Simulation summary

compound, symmetry, functional, theoretical bandgap [eV], expt.
YH2Cl, R-3m, HSE06 hybrid DFT, 2.5, -
Cr2IrB2, Pnnm, r2SCAN meta-GGA, 0.0, -
Fr2AuAs, Cmcm, HSE06 hybrid DFT, 1.3, -
C8H9NO3, P2_1, HSE06 hybrid DFT, 3.4, -
K4TlI5, I4/m, r²SCAN+rVV10, 3.7, -
laurionite-type lead bromide hydroxide, -, GW (G0W0@r²SCAN), 4.9, -
Gd2Ni3Si5, Ibam, r2SCAN meta-GGA, 0.0, -
huntite-type yttrium aluminium borate, -, HSE06 hybrid DFT, 7.4, optical gap 7.29 eV (vacuum-ultraviolet transmission cutoff)
PbCl2-type thorium(IV) oxide, -, HSE06 hybrid DFT, 5.0, "ThO2 (fluorite (cubic), Fm-3m): band gap 5.4 eV (single crystal, spectroscopic ellipsometry)"
RbAgFeBr5, C2/c, HSE06 hybrid DFT, 1.8, -
Ba2CoTeO6, C2/m, r²SCAN+U, 2.6, -
HgPaF6, Fm-3m, HSE06 hybrid DFT, 1.6, -
BaIn2HfF8, P2/m, HSE06 hybrid DFT, 3.0, -
CuMnWO6, P4_2nm, HSE06 hybrid DFT, 1.5, -
Ni2ZnP2, C2/m, HSE06 hybrid DFT, 0.0, -
NpIrAl4Si2, P4/mmm, r2SCAN meta-GGA, 0.0, -
Li3TcH7, P1, HSE06 hybrid DFT, 1.9, -
K3Bi(PO4)2, P2_1/m, r2SCAN meta-GGA, 4.7, -
Rb2CoBr4, Pnma, HSE06 hybrid DFT, 4.2, -
CaSc5Zn6, Immm, r2SCAN meta-GGA, 0.0, -
YCr5Fe7, Imm2, r2SCAN meta-GGA, 0.0, -
NaInGe, F-43m, HSE06 hybrid DFT, 0.0, -
Ca3Ir6P5, Pmmn, r2SCAN meta-GGA, 0.0, -
SrNi2TeO6, R3, HSE06 hybrid DFT, 3.4, -
FeCo2, Cmmm, HSE06 hybrid DFT, 0.0, -
TlIn(SeO4)2, C2/m, HSE06 hybrid DFT, 4.2, -
Na4LiFeF8, Cmmm, HSE06 hybrid DFT, 5.1, -
BaAgTe2, P4/nmm, HSE06 hybrid DFT, 0.0, -
RbCd2Cl5, Cmcm, HSE06 hybrid DFT, 4.2, -
C5H8Cu2N4, Pna2_1, HSE06 hybrid DFT, 3.7, -
Na3Cr2VO6, C2/m, r²SCAN+U, 1.4, -
Ca2CmTaO6, Pc, HSE06 hybrid DFT, 5.4, -